PET-OMat-S (machine-learned potential) predicts that cubic Ba$_{2}$BiTaO$_{6}$ (-2% [001] uniaxial strain) has a volume per atom of 16 A^3/atom.

optB88-vdW predicts that Cs$_{2}$AuInBr$_{6}$ [P4/mmm, tetragonal] has a volume per atom of 34 A^3/atom.

r²SCAN+rVV10 predicts that PtPd$_{2}$NiSi$_{4}$ [Pm, monoclinic] has a volume per atom of 14 A^3/atom.

PET-MAD-S 1.6+D3(BJ) (machine-learned potential) predicts that Rb$_{4}$TiPtH$_{12}$ [P$\bar{3}$m1, trigonal] has a volume per atom of 15 A^3/atom.

PET-OMAD-S (machine-learned potential) gives GaZn [P-6m2] (remark: doubtful: it relaxed to a cell whose proportions differ from the given one's by over 8%) a volume per atom of 16 A^3/atom.

LAK gives Ba$_{2}$GaTaO$_{6}$ [Fm$\bar{3}$m, cubic] a volume per atom of 13 A^3/atom.

GGA-PBE predicts that ordered Hf$_{0.5}$Zr$_{0.5}$C [P4/mmm, tetragonal] has a volume per atom of 13 A^3/atom.

GGA-PBEsol gives ordered Mg$_{0.5}$Cd$_{0.5}$Se [Aem2, orthorhombic] a volume per atom of 27 A^3/atom.

GGA-PBEsol predicts that CuAlSn$_{2}$O$_{6}$ [R3, rhombohedral] has a volume per atom of 11 A^3/atom.

SevenNet-l3i5 (machine-learned potential) predicts that ordered W$_{0.5}$Mo$_{0.5}$O$_{3}$ [P4/nmm, tetragonal] (-1% isotropic strain within the (001) plane) has a volume per atom of 14 A^3/atom.

GGA-PBE predicts that 3R-AgNiO2 [R-3m] has a volume per atom of 12 A^3/atom. When it is measured, the volume is 11.45 Å³/atom (diffraction).

r²SCAN predicts that Hf3Ni2Si3 [Cmcm] (-0.8% biaxial strain in the (010) plane) has a volume per atom of 15 A^3/atom. Measurements on unstrained Hf3Ni2Si3 (Cmcm) find a volume of 15.35 Å³/atom (diffraction).

PET-MAD-S 1.6+D3(BJ) (machine-learned potential) gives ordered W$_{0.5}$Mo$_{0.5}$S$_{2}$ [P$\bar{6}$m2, hexagonal] (-2% [1$\bar{1}$00] uniaxial strain) a volume per atom of 18 A^3/atom.

GGA-PBEsol predicts that B2 TiFe (+3.6% isotropic strain within the (001) plane) has a volume per atom of 13 A^3/atom. When unstrained TiFe (Pm-3m) is measured, the volume is 13.18 Å³/atom (diffraction).

GGA-PBE predicts that SrBeS4 [P21/c] has a volume per atom of 23 A^3/atom.

PBE+U gives Cs$_{2}$RbVF$_{7}$ [P4/mbm, tetragonal] a volume per atom of 21 A^3/atom.

MACE-MPA-0 (machine-learned potential) predicts that KAuC2N2 [R-3] has a volume per atom of 24 A^3/atom. When it is measured, the volume is 22.41 Å³/atom (diffraction).

GGA-PBE predicts that MnFe4Pd11 [Cm] has a volume per atom of 15 A^3/atom.

GFN1-xTB (tight binding) predicts that anatase TiO2 [I41/amd] (-2.4% uniaxial strain along [001]) has a volume per atom of 10 A^3/atom. When unstrained TiO2 (I41/amd) is measured, the volume is 11.36 Å³/atom (diffraction).

DFT-LDA predicts that In$_{4}$ISe$_{2}$S [Cm, monoclinic] (at p = 2 GPa) has a volume per atom of 25 A^3/atom.

CHGNet 0.3.0 (machine-learned potential) predicts that MgCd3Zn4O8 [P3m1] has a volume per atom of 14 A^3/atom.

GGA-PBEsol predicts that InAlO3 [R32] (+0.8% biaxial strain in the (11-20) plane) has a volume per atom of 11 A^3/atom.

DFT-LDA gives PtPdGeSi [Pmn2$_{1}$, orthorhombic] a volume per atom of 15 A^3/atom.

GGA-PBE predicts that ordered Ba$_{0.5}$Sr$_{0.5}$TiO$_{3}$ [P4mm, tetragonal] (+2.4% [100] uniaxial strain) has a volume per atom of 13 A^3/atom.